Calculated properties

At the HSE06+D3 level, 3R-gallium selenide (ε_[11-20] = +0.8%, uniaxial) shows a calculated band gap of 1.82 eV. In the lab, unstrained GaSe (R3m) shows a band gap of 2.0 eV.
At the HSE06 level, intermetallic Nb3Au2 (I4/mmm, no. 139) (-2.4% (001) biaxial strain) shows a mean atomic volume of 17.2 Å^3/atom. In the lab, unstrained Nb3Au2 (I4/mmm) shows a volume of 17.34 Å³/atom (diffraction).
At the HSE06 level, intermetallic Ca3Zn2Ga (P4/mmm, no. 123) shows a mean atomic volume of 25.3 Å^3/atom.
At the EAM (force field) level, intermetallic Ag10PtAu (Fmmm, no. 69) (remark: without LO-TO splitting) shows a top zone-centre optical mode of 182 cm⁻¹.
At the evGW@r2SCAN level, CdHg2ZnS4 (Cm) shows a calculated band gap of 1.38 eV.
At the WC level, intermetallic CoPd3Ni4 (P4/mmm, no. 123) shows a mean density of states in a window of roughly ±0.2 eV centred on EF of 1.398 states/eV per atom, a spin polarization around the Fermi energy of -72.84 % and a highest spin magnetic moment among all atomic sites of 1.878 μ_B.
According to PBEsol+DMFT, the cadmium manganese sulfide Cd2MnS3 (P63mc, no. 186) (+1% (11-20) biaxial strain) (remark: not the ground state) has a maximum dynamically screened moment of a d shell in the paramagnetic state of 4.821 μ_B and a largest instantaneous d-shell magnetic moment of 4.839 μ_B.
According to SevenNet-l3i5 (machine-learned potential), the lanthanum nickel germanide La2Ni3Ge (P-6m2, no. 187) has a wavenumber of the lowest-lying optical phonon at the Brillouin zone centre (negative if imaginary) of 63.00 cm⁻¹.
At the r2SCAN+D3(BJ)-ATM level, Nb5In (P4/mmm) (+2.4% biaxial strain in the (001) plane) shows a mean atomic volume of 18.9 Å^3/atom.
According to r2SCAN, B1 gallium nitride (ε_[001] = +1%, uniaxial) has a mean atomic volume of 9.5 Å^3/atom. When unstrained GaN (P63mc) is measured, the volume is 11.52 Å³/atom (diffraction).
At the r2SCAN level, Cd2Mg2STe3 (Cm, no. 8) (under an applied pressure of 1 GPa) shows a wavenumber of the lowest-lying optical phonon at the Brillouin zone centre (negative if imaginary) of 32.42 cm⁻¹, an ε∞ (isotropic average) of 5.771 and an isotropically averaged refractive index n(λ → ∞) of 2.402.
According to rigid-ion Morse (force field), Sr2BaSiO5 (Fmmm, no. 69) has a shear modulus (VRH average) of 33.97 GPa, a polycrystalline Young's modulus (Hill) of 86.77 GPa, a highest Γ-point phonon frequency of the simulation cell of 906.8 cm⁻¹, a Poisson's ratio from the Hill-averaged bulk and shear moduli of 0.277, a longitudinal wave velocity of the polycrystalline aggregate of 4.713 km s⁻¹ and a transverse elastic wave velocity in the polycrystal of 2.616 km s⁻¹.